Computed values

compound, space group, case, lab value, functional, remark, volume [Å³ per atom]
γ-copper monoiodide, -, pressurized to 2 GPa, CuI (F-43m) at ambient pressure: volume = 29.08 Å³/atom (diffraction), SCAN, -, 26
silver indium ditelluride, R3m, +0.8% isotropic strain within the (11-20) plane, unstrained AgInTe2 (I-42d): volume = 33.02 Å³/atom (diffraction), DFT (PBE), -, 36
1T-platinum(IV) selenide, P-3m1, -3% isotropic strain within the (0001) plane, unstrained PtSe2 (P-3m1): volume = 20.18 Å³/atom (diffraction), optB88-vdW, doubtful: it relaxed to a cell whose proportions differ from the given one's by over 8%, 22
NiAs-type nickel monoselenide, -, +1% isotropic strain within the (11-20) plane, unstrained NiSe (P63/mmc): volume = 15.51 Å³/atom (diffraction), vdW-DF-cx, -, 16
Mn3Ni3AsP2, P-6, -, -, SevenNet-0 (machine-learned potential), -, 12
Ta2O5, Pmm2, -, Ta2O5 (Pmmm): volume = 12.73 Å³/atom (diffraction), PET-OMat-S+D3(BJ) (machine-learned potential), -, 13
TaNbCN, R3m, -1% biaxial strain in the (0001) plane, -, MACE-MPA-0 (machine-learned potential), -, 11
Zn3PSb, Pmm2, -, -, DFT (PBEsol), -, 21
La4PdNiO8 (lanthanum palladium nickel oxide), C2/m, pressurized to 4.5 GPa, -, DFT (PBE), not the ground state, 14
intermetallic CoAg, R-3m, [0001] axis strained uniaxially by +2.25%, -, DFT (PBEsol), -, 14
Hf3SiO8, P2/m, pressurized to 4 GPa, -, SevenNet-0 (machine-learned potential), -, 11
intermetallic ZnIn5, R32, -0.5% isotropic strain within the (0001) plane, -, DFT (r2SCAN), -, 25
Sn3PbSe2Te2, I4/mmm, -, -, optB88-vdW, -, 32
NbTi3O8 (niobium titanium oxide), Pmm2, +4.5% isotropic strain within the (100) plane, -, MACE-MPA-0 (machine-learned potential), -, 19
ordered Cu2Sb0.25As0.75, Amm2, -0.5% isotropic strain within the (010) plane, -, PET-OMAD-S (machine-learned potential), -, 14
chalcopyrite MgSiP2, I-42d, -, volume = 20.65 Å³/atom (diffraction), DFT (PBE), -, 21
TaWN (tantalum tungsten nitride), P3m1, -, -, DFT (PBE), -, 13
B2 MgSc, Pm-3m, -, -, DFT (LDA), -, 22
aluminium nitride, F-43m, -, AlN (P63mc): volume = 10.43 Å³/atom (diffraction), DFT (PBEsol), -, 10
CdInAlO4 (cadmium indium aluminum oxide), Imma, +4.5% isotropic strain within the (001) plane, -, DFT (PBE), -, 13
ordered W0.5Mo0.5O3, Amm2, [010] axis strained uniaxially by -1.5%, -, DFT (PBE), -, 14
Mg2TiGeO6, R3, +0.5% uniaxial strain along [0001], -, DFT (LDA), -, 10
Sr3Co2MoO9, P63/mmc, -, -, PBE+U, -, 12
LuRhCo, Imma, +1.5% biaxial strain in the (001) plane, -, DFT (PBEsol), -, 15
intermetallic MgIn3, Pm-3m, -, -, vdW-DF-cx, -, 25
Sr2NiTeO6, I4/m, [001] axis strained uniaxially by -1%, unstrained Sr2NiTeO6 (C2/m): volume = 12.34 Å³/atom (diffraction), DFT (PBE), not the ground state, 13
dilithium disulfide, P63/mmc, -, -, DFT (PBEsol), -, 16
ordered MoS1.75Se0.25, Cm, [010] axis strained uniaxially by +1%, -, PBE+D3(BJ), -, 18
dicesium trisulfide, Cmc21, -, volume = 34.21 Å³/atom (diffraction), DFT (PBEsol), -, 33
Ti2VCu3, P3m1, at 2 GPa, -, DFT (r2SCAN), -, 13
ordered In0.5Al0.5Sb, P-4m2, -, -, PET-OMat-S (machine-learned potential), -, 33
intermetallic Fe2CoNi, P4/mmm, +2% isotropic strain within the (001) plane, -, EAM (force field), -, 12